With PET-OMat-S (machine-learned potential), we obtain for LaBi2RuO6 (space group No. 146) (remark: without LO-TO splitting) a highest Γ-point phonon frequency of 561 1/cm.
Calculations on Sn3ZnS2Se2 (space group No. 139) with PET-MAD-S 1.6 (machine-learned potential) (remark: without LO-TO splitting) yield a highest Γ-point phonon frequency of 157 1/cm.
With DFT-PBE, we obtain for CuAu-ordered GaAs0.5Sb0.5 (space group No. 115) (remark: without LO-TO splitting) a highest Γ-point phonon frequency of 228 1/cm.
With GFN1-xTB (tight binding), we obtain for SiGe (space group P-3m1) (+4.5% biaxial strain in the (0001) plane, other dimensions held) (remark: without LO-TO splitting) a highest Γ-point phonon frequency of 325 1/cm. Measurements on Si0.5Ge0.5 (diamond-type random alloy, Fd-3m) find a highest zone-centre phonon of 490 cm⁻¹ (film, 300 K, Raman scattering).
With DFT-PBE, we obtain for wurtzite AlSb (space group P63mc) (remark: without LO-TO splitting) a highest Γ-point phonon frequency of 311 1/cm. Measurements on AlSb (F-43m) find a highest zone-centre phonon of 319 cm⁻¹ (infrared reststrahlen reflectivity).
With DFT-PBEsol, we obtain for wurtzite GaN (space group P63mc) (+3.6% biaxial strain in the (0001) plane) (remark: without LO-TO splitting) a highest Γ-point phonon frequency of 646 1/cm. When unstrained GaN (P63mc) is measured, the highest zone-centre phonon is 692 cm⁻¹ (300 K, inelastic x-ray scattering).
Calculations on Li4AsH (space group I41/a) (-2.25% uniaxial strain along [001]) with r²SCAN+D3(BJ)-ATM (remark: without LO-TO splitting) yield a highest Γ-point phonon frequency of 963 1/cm.
Calculations on LiInO2 (space group No. 123) with SevenNet-l3i5 (machine-learned potential) (remark: without LO-TO splitting) yield a highest Γ-point phonon frequency of 665 1/cm.
Calculations on Zn2C (space group Fm-3m) with MACE-MPA-0 (machine-learned potential) (remark: without LO-TO splitting) yield a highest Γ-point phonon frequency of 205 1/cm.
With SevenNet-0 (machine-learned potential), we obtain for ordered NiSi0.125Ge0.875 (space group No. 6) (remark: without LO-TO splitting) a highest Γ-point phonon frequency of 324 1/cm.
With GFN1-xTB (tight binding), we obtain for lonsdaleite Ge ([1-100]–[0001] shear strain: +1.5%) (remark: without LO-TO splitting) a highest Γ-point phonon frequency of 232 1/cm. As measured, unstrained Ge (4-layer polytype, P63/mmc) has a highest zone-centre phonon of 299 cm⁻¹ (powder, Raman).
With MACE-MPA-0 (machine-learned potential), we obtain for inverse Heusler Mn2CoAl (space group No. 216) (+0.8% biaxial strain parallel to (001)) (remark: without LO-TO splitting) a highest Γ-point phonon frequency of 274 1/cm.
With DFT (LDA), we obtain for In2GaSb3 (space group No. 119) (remark: without LO-TO splitting) a highest Γ-point phonon frequency of 206 1/cm.
With PET-OMAD-S+D3(BJ) (machine-learned potential), we obtain for SnPtS4 (space group P-3m1) (remark: doubtful: it relaxed to a cell whose proportions differ from the given one's by over 8%; without LO-TO splitting) a highest Γ-point phonon frequency of 339 1/cm.
With DFT (LDA), we obtain for C (space group No. 227) (+1% biaxial strain parallel to (001)) (remark: without LO-TO splitting) a highest Γ-point phonon frequency of 1318 1/cm. In the lab, unstrained C (diamond, Fd-3m) shows a highest zone-centre phonon of 1332 cm⁻¹ (single crystal, T2g, Raman).
Calculations on PbCd2SSe2 (space group No. 164) (+2.4% biaxial strain parallel to (0001)) with PET-MAD-S 1.6 (machine-learned potential) (remark: without LO-TO splitting) yield a highest Γ-point phonon frequency of 210 1/cm.
Calculations on MgHgZnTe3 (space group No. 156) (-4.5% biaxial strain in (0001), no Poisson relaxation) with MACE-MPA-0 (machine-learned potential) (remark: without LO-TO splitting) yield a highest Γ-point phonon frequency of 275 1/cm.
Calculations on ordered Si0.5Sn0.5 (space group No. 166) with PBE+D3 (remark: without LO-TO splitting) yield a highest Γ-point phonon frequency of 441 1/cm.
With PET-OMAD-S (machine-learned potential), we obtain for Pt8In2Sb (space group P4/mmm) (remark: without LO-TO splitting) a highest Γ-point phonon frequency of 204 1/cm.
Calculations on AsInP2 (space group No. 8) with PET-OMat-S (machine-learned potential) (remark: without LO-TO splitting) yield a highest Γ-point phonon frequency of 343 1/cm.
Calculations on Ba2SrSn3O9 (space group Cmmm) with rigid-ion Morse (force field) (remark: without LO-TO splitting) yield a highest Γ-point phonon frequency of 758 1/cm.
With DFT-PBEsol, we obtain for BeZnTe2 (space group No. 156) (remark: without LO-TO splitting) a highest Γ-point phonon frequency of 462 1/cm.
With DFT-r2SCAN, we obtain for zinc-blende InP (space group F-43m) (+2.4% shear strain between [110] and [001]) (remark: without LO-TO splitting) a highest Γ-point phonon frequency of 298 1/cm. Measurements on unstrained InP (zinc blende (B3), F-43m) find a highest zone-centre phonon of 306.9 cm⁻¹ (confocal micro-Raman).
With DFT-PBEsol, we obtain for Nb3Mo3C2N4 (space group No. 164) (remark: without LO-TO splitting) a highest Γ-point phonon frequency of 658 1/cm.
Calculations on SrTiO3 (space group Amm2) (+1.5% uniaxial strain along [001]) with DFT-PBE (remark: without LO-TO splitting) yield a highest Γ-point phonon frequency of 557 1/cm. Experiment gives unstrained SrTiO3 (cubic perovskite, Pm-3m) a highest zone-centre phonon of 544 cm⁻¹ (single crystal, 300 K, infrared ellipsometry).
With DFT-r2SCAN, we obtain for Al3PAs2 (space group No. 44) (uniaxially strained by +2% along [010]) (remark: without LO-TO splitting) a highest Γ-point phonon frequency of 412 1/cm.
Calculations on AgCuCl2 (space group P3m1) (+2.4% biaxial strain in the (0001) plane) with GFN1-xTB (tight binding) (remark: without LO-TO splitting) yield a highest Γ-point phonon frequency of 253 1/cm.
With PET-OMat-S (machine-learned potential), we obtain for Ta3SiC4 (space group No. 215) (remark: without LO-TO splitting) a highest Γ-point phonon frequency of 691 1/cm.
Calculations on W2Si3C5 (space group No. 160) with PET-OMAD-S (machine-learned potential) (remark: without LO-TO splitting) yield a highest Γ-point phonon frequency of 834 1/cm.
With DFT-PBE, we obtain for HgZn2STe2 (space group No. 156) (remark: without LO-TO splitting) a highest Γ-point phonon frequency of 282 1/cm.
Calculations on C15 TaV2 (space group Fd-3m) (-1% uniaxial strain along [001]) with MACE-MPA-0 (machine-learned potential) (remark: without LO-TO splitting) yield a highest Γ-point phonon frequency of 242 1/cm.
Calculations on Ge2Au2Te5 (space group No. 164) with rVV10 (remark: without LO-TO splitting) yield a highest Γ-point phonon frequency of 143 1/cm.